Simulation summary

At the r2SCAN+rVV10 level, triclinic AlBr4NbSe4 [P-1] shows an atomic volume of 28 A^3/atom. According to r2SCAN, NbMnO$_4$ [P$\bar{4}$2$_1$m] has a calculated energy gap of 1.1 eV. At the PBE level, Zn$_2$RaSi$_2$ [I4/mmm] shows a heat of formation of -0.2 eV/atom. At the rev-vdW-DF2 level, sulfur(II) bromide [Cc] shows an atomic volume of 29 A^3/atom. Measurements on BiS0.6Se0.4I (alloy, Pnma) find a formation enthalpy of -111.6 kJ/mol (298 K, EMF of concentration cells). At the r2SCAN+D4 level, Bi$_5$Se$_2$S$_3$I$_5$ [Cm] shows a heat of formation of -0.5 eV/atom. According to r2SCAN, OsNiS$_4$ [P2$_1$/c] has an atomic volume of 15 A^3/atom. At the r2SCAN+rVV10 level, BiTlK$_2$Cl$_6$ [Pc] shows a heat of formation of -1.7 eV/atom. According to PBE, Lu2Pt2Pb [P4/mbm] has an atomic volume of 22 A^3/atom. According to r2SCAN, Ga$_2$CdBa$_3$Si$_3$ [P$\bar{6}$2m] has a max. atomic moment of 0.04 μ_B, a saturation magnetization of 0.02 T, a magnitude of the spin polarization at the Fermi level of 15 % and an energy of the lowest non-ferromagnetic order relative to the ferromagnetic state of 11.3 meV per magnetic atom. According to r2SCAN, CsFeOSe [C2/m] has a calculated energy gap of 1.6 eV. According to r2SCAN+D4, iodine trioxide [P$\bar{1}$] has a calculated density of 5.36 g/cm^3 and a decomposition energy (negative if stable) of 116 meV atom⁻¹. According to the free ion's multiplets, CsSmZnTe3 [Cmcm] has an effective magnetic moment of the free f ion at 300 K of 1.6 μ_B. According to r2SCAN+rVV10, Cu(NO3)2 [P-1] has a calculated direct gap E$_g$^dir of 1.41 eV. At the r2SCAN level, Ti2FeSi2 [P4/mbm] shows a calculated density of 4.93 g/cm^3, a cohesive energy per atom of 5.34 eV/atom and a total DOS at the Fermi energy of 0.42 per eV per atom. At the r2SCAN+rVV10 level, Ga$_2$ZnCuNiGd [Cmcm] shows a bulk modulus K of 104 GPa. At the r2SCAN+U level, NaFeTi3O8 [Cm] shows a magnetization M of 0.0 μB/atom. At the r2SCAN level, InTi$_2$B [P6$_3$/mmc] shows a magnetization M of 0.0 μB/atom. According to r2SCAN, TcTiPb$_2$O$_6$ [R$\bar{3}$] has an atomic volume of 12 A^3/atom. According to HSE06, Li$_6$KAsS$_2$ [R$\bar{3}$m] has a calculated energy gap of 2.6 eV. At the r2SCAN level, WHgBa$_2$O$_6$ [I4/m] shows a magnetization M of 0.0 μB/atom. According to HSE06, TcReTe$_4$ [P$\bar{1}$] has a calculated direct gap E$_g$^dir of 0.93 eV. Measurements on SiC (R3m) find a band gap of 2.86 eV (21R, 4.2 K, indirect, exciton gap (exciton binding energy not added)). According to PBE, 21R-carborundum has a calculated energy gap of 2.3 eV. At the r2SCAN level, ThBaS$_6$ [Pm$\bar{3}$] shows a calculated energy gap of 0.9 eV. According to r2SCAN, Yb$_2$BaAs$_2$ [P$\bar{3}$m1] has a magnetization M of 0.0 μB/atom.